First-principles data

Compound & Symmetry & System & observed & Functional & Volume [Å³/atom] \\
\hline
monoclinic FeSbTe & P2$_1$/c & spin polarization neglected & - & r2SCAN & 20.4 \\
Ag3F8 & P21/c & - & volume 13.71 Å³/atom (diffraction) & r2SCAN & 13.6 \\
cubic TiSb$_{12}$O$_{20}$ & I23 & - & - & r2SCAN & 15.1 \\
chalcopyrite-type NaPN$_2$ & - & - & volume 10.78 Å³/atom (diffraction) & HSE06 & 10.7 \\
K2SeBr6 & Fm-3m & - & volume 30.91 Å³/atom (diffraction) & r²SCAN+rVV10 & 30.9 \\
alpha-trizinc divanadate & - & - & - & r2SCAN & 11.1 \\
hexagonal BaCo$_2$Al$_9$ & P6/mmm & - & - & r2SCAN & 17.7 \\
hexagonal ErInO$_3$ & - & - & - & HSE06 & 13.7 \\
AgIn2Te3I & Cm & - & - & r²SCAN+rVV10 & 36.1 \\
tetragonal Sr$_4$Nb$_4$O$_{11}$ & P4/mmm & - & - & r2SCAN & 13.7 \\
NdTh8 & I4/mmm & - & - & r2SCAN & 32.2 \\
orthorhombic SrRhGe$_2$ & Cmcm & - & - & r2SCAN & 21.0 \\
triclinic Pd$_3$S$_8$ & P-1 & - & - & r2SCAN & 18.6 \\
rhombohedral Bi$_6$SbO$_{12}$ & R-3 & - & - & r2SCAN & 15.3 \\
perovskite ErScO$_3$ & - & - & - & HSE06 & 12.0 \\
monoclinic hafnium triselenide & P2$_1$/m & - & - & r2SCAN & 24.6 \\
tetragonal ZnBeTe$_2$ & P-4m2 & - & - & r²SCAN+rVV10 & 25.2 \\
LaCo3GeC & P6/mmm & - & - & r2SCAN & 13.0 \\
cubic lanthanum sesquioxide & - & - & volume 18.62 Å³/atom (diffraction) & r2SCAN & 18.4 \\
monoclinic Cu$_2$HgSiSeS$_3$ & Cm & - & - & r2SCAN & 20.0 \\
orthorhombic HfTa$_3$Si$_2$ & Fmm2 & - & - & r2SCAN & 16.5 \\
hexagonal titanium aluminium carbide 312 & P6$_3$/mmc & - & - & r2SCAN & 12.7 \\
hexagonal Ti$_2$MnFe$_3$ & P6$_3$/mmc & - & - & r2SCAN & 13.5 \\
hexagonal KZnP & P6$_3$/mmc & - & volume 24.48 Å³/atom (diffraction) & r2SCAN & 24.2 \\
double perovskite Sr$_2$AlSbO$_6$ & - & - & - & r2SCAN & 11.7 \\
tetragonal In$_2$GeSe & P-4m2 & - & - & r2SCAN & 29.6 \\
monoclinic Y$_2$PtGa$_3$ & Cm & - & - & r2SCAN & 19.9 \\
spinel cadmium selenochromite & Fd-3m & - & volume 22.07 Å³/atom (diffraction) & r2SCAN & 22.6 \\
tetragonal LiNiSbO4 & P4_122, no. 91 & - & - & r²SCAN+rVV10 & 11.0 \\
monoclinic NiPdGe$_2$ & P2$_1$/m & - & - & r2SCAN & 14.7 \\
GdTiO3 & Pnma & - & - & r²SCAN+U & 11.9 \\
monoclinic Cu$_2$CdGeTeS$_3$ & Cm & - & - & r2SCAN & 21.8 \\